Calculated properties

hexagonal TaSiC2 in P6_3mc, N_{C} center (next to 1 Si and 3 Ta), substituted fraction x = 1/16 by PBE → density of states within about 0.4 eV of the Fermi energy 0.340 states/eV per atom
monoclinic AlGaSc2O6 in Cm, Cl_{O} center (next to 1 Al, 1 Ga and 2 Sc), substituted fraction x = 1/24 by PBE → calculated maximum gap around the Fermi energy 2.427 eV, calculated HOMO-LUMO energy gap ΔEHL 0.057 eV
orthorhombic Zr2SiGe in Pmmm by PBEsol → density of states within about 0.4 eV of the Fermi energy 0.498 states/eV per atom
TiNbO4 in I-4m2, (100) surface, 7.8 Å film by MACE-MPA-0 (machine-learned potential) → surface formation energy 0.7 J/m2
trigonal AlGaN2 (11-20) surface in P3m1, t_film = 6.3 Å by HSE06@PBE → electron affinity 3.3 eV
wurtzite AlP in P63mc, Sb substituting for P, 1 in 18 by PW91 → calculated maximum gap around the Fermi energy 1.763 eV, calculated HOMO-LUMO energy gap ΔEHL 1.763 eV [observed: undoped AlP (F-43m): band gap 2.45 eV (300 K)]
orthorhombic Zn2CdMgO4 (010) surface in Amm2, t_film = 4.0 Å by r2SCAN0+D4 → vacuum work function 5.8 eV
trigonal Cd3MgO4 in P3m1 by PBEsol (remark: doubtful: the cell and its end members may not have kept one structure) → formation energy referenced to the P63mc phases of CdO and MgO 34.81 meV per atom
δ-WN (11-20) surface, t_film = 8.5 Å by PBEsol → average distance from each atom to its closest neighbor 2.122 Å, film thickness (nucleus to nucleus) 6.988 Å, minimum distance between any two atoms 2.084 Å
anti-CdCl2-type Y2C (11-20) surface, t_film = 8.9 Å by r²SCAN → vacuum work function 2.8 eV [observed: Y2C (R-3m): work function 2.9 eV (polycrystal, photoelectron spectroscopy)]
delafossite CoPdO2 (11-20) surface, t_film = 5.6 Å by LDA → surface formation energy 2.0 J/m2
L10 FePt in P4/mmm, (110) surface, 9.5 Å film by PBEsol → vacuum work function 5.0 eV
orthorhombic SnGeO4 in Pnc2, neutral V_{Sn} center, 24-atom cell, μi = μi(pure element) by PBE+D3 (remark: doubtful: it includes the strain energy of another functional's geometry) → defect formation enthalpy ΔHf 10.1 eV
rhombohedral Pb2SSe (10-10) surface in R-3m, t_film = 4.9 Å by PBE → E_vac − E_VBM 4.7 eV
monoclinic TiHf (010) surface in Cm, t_film = 4.6 Å by PBEsol → calculated band gap Eg 0.0 eV
AsSbSTe2, neutral S vacancy in a sheet, under +1.5% of biaxial strain in its plane, 35-atom cell by PBE+D3(BJ) (remark: doubtful) → E_vac − E_VBM 5.3 eV